{"formula": "tetragonal HgCa4Sr2Ba", "sg": "#123", "xc": "r2SCAN meta-GGA", "volume per atom [Å^3/atom]": 44}
{"formula": "orthorhombic FeAgOBr2", "sg": "#29", "xc": "r²SCAN+U+rVV10", "volume per atom [Å^3/atom]": 24}
{"formula": "tetragonal GaLu2Ge2", "sg": "#127", "xc": "r2SCAN meta-GGA", "volume per atom [Å^3/atom]": 20}
{"formula": "orthorhombic ScLiF4", "sg": "#66", "xc": "r2SCAN meta-GGA", "volume per atom [Å^3/atom]": 15}
{"formula": "tetragonal AuCs3Te", "sg": "#129", "xc": "GGA-PBE", "volume per atom [Å^3/atom]": 54}
{"formula": "rock-salt NaF", "sg": "Fm-3m", "xc": "HSE06 hybrid DFT", "volume per atom [Å^3/atom]": 12, "experiment": "volume = 12.44 Å³/atom (303 K, diffraction)"}
{"formula": "NbWOsB", "sg": "Cmc21", "xc": "r2SCAN meta-GGA", "volume per atom [Å^3/atom]": 13}
{"formula": "triclinic Cu2Na7Cl11", "sg": "#2", "xc": "r2SCAN meta-GGA", "volume per atom [Å^3/atom]": 24}
{"formula": "triclinic FeKSi2O6", "sg": "#1", "xc": "r²SCAN+U", "volume per atom [Å^3/atom]": 15}
{"formula": "Li2SrSnSe4", "sg": "I-42m", "xc": "GGA-PBE", "volume per atom [Å^3/atom]": 26}
{"formula": "orthorhombic MnLiPO4", "sg": "#33", "xc": "r²SCAN+U", "volume per atom [Å^3/atom]": 13, "experiment": "MnLiPO4 (Pnma): volume = 10.81 Å³/atom (diffraction)"}
{"formula": "rhombohedral TcMnBa2O6", "sg": "#160", "xc": "r²SCAN+U", "volume per atom [Å^3/atom]": 13}
{"formula": "cubic Re4Cu3O12", "sg": "#204", "xc": "r2SCAN meta-GGA", "volume per atom [Å^3/atom]": 11}
{"formula": "monoclinic P2NHF4", "sg": "#15", "xc": "r²SCAN+D4", "volume per atom [Å^3/atom]": 15, "experiment": "P2NHF4 (P21/c): volume = 15.32 Å³/atom (diffraction)"}
{"formula": "monoclinic HgAg3Cl6", "sg": "#14", "xc": "r²SCAN+rVV10", "volume per atom [Å^3/atom]": 23}
{"formula": "cubic AlMoTi2", "sg": "#225", "xc": "r2SCAN meta-GGA", "volume per atom [Å^3/atom]": 16}